LiBO2 (P21/c), -1.5% biaxial strain in the (001) plane, other dimensions held by DFT (PBEsol) → calculated VBM–CBM gap 5.58 eV; vs expt.: unstrained LiBO2 (P21/c): optical gap = 7.56 eV (vacuum-UV transmission cutoff)
Zn₂HfGeO₆ (R3) by SevenNet-0 (machine-learned potential) → modulus of rigidity (Hill average) 81.29 GPa, Young's modulus (Voigt–Reuss–Hill average) 214.2 GPa, C11 334.2 GPa, C12 159.3 GPa, C13 131.8 GPa, C33 266.0 GPa
TaZr₂CGe₂ (P3m1) by DFT (PBEsol) → calculated VBM–CBM gap 0.00 eV
CaSnZnO₃ (P4mm), external pressure of 2 GPa by revTPSS → calculated VBM–CBM gap 0.24 eV
CdZnSi₂O₆ (R3) by DFT (PBEsol) → V/N 9.8 Å³ per atom
tetragonal Ruddlesden-Popper Sr₃Hf₂O₇ (I4/mmm), +1.6% equibiaxial strain in (001), other strain components zero by DFT (r2SCAN) → m_h* (harmonic average over directions) 1.478 m_e, ΔE vs. the undeformed cell 8.255 meV per atom, mean in-plane stress σ_∥ (positive = tensile) 5.383 GPa
HgMnS₂ (P3m1) by DFT (PBE) → magnetic moment 1.25 μB/atom
HfTi2VN4 (P2/m), on the lattice of HfTi2NbN4 by AM05 → near-Fermi-level density of states (DOS, window half-width ≈ 0.2 eV) 0.473 states/eV per atom, degree of spin polarisation around E_F -1.20 %, largest on-site spin moment 0.862 Bohr magnetons
InAlPAs (Pmm2) by PET-MAD-S 1.6 (machine-learned potential) → V/N 24.2 Å³ per atom
Al2AsSb (R3m), -3% uniaxial strain along [0001] by HSE06@PBE → calculated VBM–CBM gap 1.08 eV
SnGe₂SiO₈ (C2/m) by DFT (PBEsol) → shortest O–X distance (X in the first shell) 1.776 angstrom, largest O–ligand distance in the first coordination shell 2.037 angstrom
Y₃Pt₂Ga₉ (Immm), +1% biaxial strain parallel to (100) by DFT (PBE) → largest Pt–ligand distance in the first coordination shell 2.642 angstrom, ε_zz (z normal to the (100) plane) -0.690 %
BiLaO₃ (R3c) by DFT (PBEsol) → V/N 16.6 Å³ per atom
Cd₂Sn₃O₈ (C2/m) by DFT (PBEsol) (remark: doubtful) → m_h* (harmonic average over directions) 2.715 m_e
GeSi₂C₂Sn (Cm), uniaxial [001] strain of -2% by PET-OMAD-S (machine-learned potential) → V/N 14.9 Å³ per atom
LiHS (Ama2) by DFT (PBE) → V/N 16.0 Å³ per atom; vs expt.: volume = 15.90 Å³/atom (diffraction)
ZrTiSe₄ (I4̄m2), +1.5% biaxial strain parallel to (001) by DFT-LDA (remark: doubtful) → near-Fermi-level density of states (DOS, window half-width ≈ 0.2 eV) 0.258 states/eV per atom
SnGe (C2/m), +1.5% biaxial strain parallel to (001) by optB86b-vdW → density of states at the Fermi level 0.535 states/eV per atom, ΔE vs. the undeformed cell 3.606 meV per atom, mean in-plane stress σ_∥ (positive = tensile) 1.599 GPa
CsLuC₂O₆ (C2/c), uniaxial [100] strain of +2% by DFT (r2SCAN) (remark: doubtful) → m_h* (harmonic average over directions) 2.963 m_e
L12 Ni₃Au by DFT (PBEsol) → E_f 0.09 eV per atom
ZrGeO4 (Cmmm), at 4.5 GPa by HSE06@PBE → calculated VBM–CBM gap 3.33 eV
Ga₄TeSeS₂, 2D form by DFT (PBE) → minimum optical phonon frequency ω_min at the Γ point (imaginary modes negative) 54.39 1/cm
PdGeAs (F-43m) by DFT (r2SCAN) → near-Fermi-level density of states (DOS, window half-width ≈ 0.2 eV) 0.533 states/eV per atom, Fermi velocity averaged over the Fermi surface 7.353 10⁵ m/s
Fe₂IrNi₅ (I4/mmm), external pressure of 8 GPa by DFT (PBE) (remark: doubtful) → near-Fermi-level density of states (DOS, window half-width ≈ 0.2 eV) 0.817 states/eV per atom